DFT results

1. cubic CdSc2S4 (space group Fd-3m): SCAN heat of formation -1.8 eV per atom
2. YAB (YAl3(BO3)4) (space group R32): revPBE heat of formation -2.7 eV per atom
3. AlB2-type UB2: PBEsol heat of formation -0.6 eV per atom; vs measured: formation enthalpy = -164.43 kJ/mol, or -0.56807 eV/atom (298 K)
4. hexagonal Cr2GaC (space group P63/mmc): optB88-vdW heat of formation -0.1 eV per atom
5. skutterudite RhAs3: vdW-DF2 heat of formation -0.3 eV per atom
6. trigonal Ba3NiTa2O9 (space group P-3m1): HSE06, corrected for spin-orbit coupling heat of formation -2.9 eV per atom
7. tetragonal CdMoTeO6 (space group P-421m): optB86b-vdW heat of formation -1.6 eV per atom
8. orthorhombic Cs3Cu2I5 (space group Pnma): r2SCAN+rVV10, corrected for spin-orbit coupling heat of formation -1.1 eV per atom
9. orthorhombic CsVO3 (space group Pbcm): r²SCAN heat of formation -2.6 eV per atom
10. monoclinic ZnB12O14(OH)10 (space group P21/c): SCAN heat of formation -2.1 eV per atom
11. tetragonal AuI (space group P42/ncm): HSE06 heat of formation -0.2 eV per atom; vs measured: formation enthalpy = 0.2 kcal/mol (298 K)
12. 1T-CrTe2 (space group P-3m1): MS2 heat of formation -0.3 eV per atom
13. cubic BaB6 (space group Pm-3m): optB86b-vdW heat of formation -0.5 eV per atom; vs measured: formation enthalpy = -79.6 kcal/mol, or -0.493 eV/atom (298 K)
14. monoclinic TaCl4 (space group C2/m): r2SCANh heat of formation -1.6 eV per atom; vs measured: formation enthalpy = -705 kJ/mol, or -1.461 eV/atom (monoclinic, 298 K)
15. orthorhombic SiSe2 (space group Ibam): PBE0 heat of formation -0.5 eV per atom; vs measured: formation enthalpy = -180 kJ/mol (298 K, thermochemical tables)
16. orthorhombic NaAsSe2 (space group Pbca): r2SCAN+rVV10 heat of formation -0.6 eV per atom